Task: estimate the MACE-MPA-0 (machine-learned potential) result for BaSrRu2O6 (P4/mmm) (-1% biaxial strain in the (100) plane).
Answer: energy relative to the unstrained cell 1.728 meV/atom and mean in-plane stress, positive in tension -2.166 GPa

Task: estimate the DFT (PBEsol) result for AuCu3-type Sn$_3$Th (Pm-3m).
Answer: bulk modulus 78 GPa

Task: estimate the DFT (PBE) result for a sheet of ScGe$_2$SbS$_5$ (uniaxial strain ε$_{xx}$ = +1%, x ∥ shortest lattice vector).
Answer: mean distance to the nearest neighbour 2.578 Å, height between the outermost atoms 12.43 Å, shortest distance from Ge to its first shell of neighbours 2.575 Å, longest distance from Ge to its first shell of neighbours 2.915 Å and transverse strain in the plane 0.166 %

Q: What does DFT (PBEsol) give for Mo$_2$SrBaO$_6$ (P4/mmm) ((001) plane strained biaxially by -1.2%)?
A: The calculated band gap is 0.00 eV.

Task: estimate the WC result for NbBa$_2$BiO$_6$ (P4/mmm).
Answer: density of states within about 0.2 eV of the Fermi level 0.120 states/eV per atom

Q: What does PET-OMat-S (machine-learned potential) give for TaSTe (F-43m) (at the lattice parameters of ReSTe)?
A: The bulk modulus is 81 GPa.

Task: estimate the DFT (PBE) result for CaAs$_2$O$_6$ (P-31m).
Answer: shear modulus (Hill average) 63.36 GPa, Young's modulus (Hill average) 160.8 GPa, elastic constant C11 285.1 GPa, elastic constant C12 109.6 GPa and elastic constant C13 50.44 GPa

Task: estimate the DFT (PBE) result for ordered Hf$_{0.5}$Ti$_{0.5}$O$_2$ (C2/m) ((010) plane strained biaxially by +1%).
Answer: volume 13.3 Å³/atom

Q: What does DFT (PBE) give for ordered MgS$_{0.5}$Te$_{0.5}$ (P3m1)?
A: The volume is 29.0 Å³/atom.

Q: What does DFT (PBE) give for cubic potassium silicofluoride (Fm-3m) (+1.6% [001] uniaxial strain, lateral dimensions fixed) (remark: without LO-TO splitting)?
A: The highest zone-center phonon is 698 cm-1.
In the lab, unstrained K2SiF6 (cubic, Fm-3m) shows a highest zone-centre phonon of 722 cm⁻¹ (powder, infrared and INS).

Q: What does DFT (PBE) give for MoNbTaP$_3$ (P3m1) ((0001) plane strained biaxially by +2%)?
A: The density of states within about 0.2 eV of the Fermi level is 0.365 states/eV per atom.

Q: What does DFT (PBEsol) give for Ca$_8$Sb$_4$OH$_2$ (I4/mmm)?
A: The volume is 23.5 Å³/atom.

Task: estimate the MACE-MPA-0 (machine-learned potential) result for AlGaV$_4$B$_4$ (Cmmm).
Answer: bulk modulus 238 GPa

Q: What does GW (G0W0 from PBE) give for BC$_2$N (Pmm2) (+3% uniaxial strain parallel to [010])?
A: The calculated band gap is 2.81 eV.
In experiments on unstrained BC2N (phase not stated), the band gap is 2.0 eV.

Q: What does DFT-LDA give for Mo (molybdenum)?
A: The bulk modulus is 290 GPa.
In experiments on Mo (Im-3m), the bulk modulus is 261.2 GPa (bcc, polycrystal, 293 K).

Q: What does DFT (PBE) give for SnC3O8 (Cmmm) (remark: doubtful: it includes the strain energy of another functional's geometry)?
A: The formation energy is 0.22 eV/atom.

Task: estimate the PBE+D3(BJ) result for SnCdO$_2$ (P4mm) (at a pressure of 0.5 GPa).
Answer: change in volume -1.629 %

Q: What does DFT-LDA give for Al4PAsSb2 (Ama2)?
A: The hole mass (harmonic mean over directions) is 0.232 m_e.

Task: estimate the r2SCAN+rVV10 result for WO$_3$ (tungstic oxide) (P4/nmm).
Answer: volume 13.9 Å³/atom
Experiment gives it a volume of 13.83 Å³/atom (diffraction).

Task: estimate the DFT (PBEsol) result for MgCd2ZnO4 (Amm2) (-1.2% biaxial strain in the (001) plane).
Answer: lattice constant a 3.330 Å, lattice constant b 6.642 Å, lattice constant c 9.969 Å, density 5.702 g/cm³, mean distance to the nearest neighbour 2.028 Å and shortest distance from O to its first shell of neighbours 1.975 Å

Q: What does PET-OMAD-S (machine-learned potential) give for NbReSi4 (C2/m)?
A: The volume is 13.6 Å³/atom.

Task: estimate the DFT (PBEsol) result for ordered MgS$_{0.8}$Te$_{0.2}$ (I-4m2).
Answer: electron effective mass 0.26 m_e

Q: What does r2SCAN+rVV10 give for ZrSi$_2$O$_6$ (C222) (remark: doubtful)?
A: The hole mass (harmonic mean over directions) is 1.915 m_e.

Task: estimate the DFT-LDA result for Zn3SiTe (Pmmm).
Answer: density of states within about 0.2 eV of the Fermi level 0.303 states/eV per atom

Q: What does PET-OMAD-S (machine-learned potential) give for matlockite PbFCl?
A: The volume is 19.9 Å³/atom.
Measurements on it find a volume of 20.32 Å³/atom (diffraction).

Task: estimate the DFT (PBEsol) result for monoclinic lithium metaborate (-2.25% uniaxial strain parallel to [001]).
Answer: volume 9.1 Å³/atom
As measured, unstrained LiBO2 (P21/c) has a volume of 9.26 Å³/atom (diffraction).

Task: estimate the rSCAN result for LuAlO$_3$ (lutetium orthoaluminate) (P6$_3$/mmc).
Answer: calculated band gap 4.21 eV

Q: What does CHGNet 0.3.0 (machine-learned potential) give for ordered Si$_{0.5}$Ge$_{2.5}$N$_4$ (Pm) ((001) plane strained biaxially by +1.2%)?
A: The volume is 12.5 Å³/atom.

Task: estimate the DFT (PBEsol) result for ordered CdSe$_{0.5}$Te$_{0.5}$ (R3m).
Answer: volume 31.2 Å³/atom

Task: estimate the DFT (PBEsol) result for alpha-trisilicon tetranitride (-1% uniaxial strain parallel to [1-100]).
Answer: volume 10.5 Å³/atom
Measurements on unstrained Si3N4 (P31c) find a volume of 10.49 Å³/atom (diffraction).

Q: What does CHGNet 0.3.0 (machine-learned potential) give for half-Heusler MnCoSb (F-43m)?
A: The longitudinal speed of sound in a polycrystal is 3.926 km/s, the transverse speed of sound in a polycrystal is 1.258 km/s and the elastic Debye temperature is 166.8 K.

Q: What does MACE-MPA-0 (machine-learned potential) give for NiPdGeSi (Pm) (+1.6% uniaxial strain parallel to [100])?
A: The volume is 14.2 Å³/atom.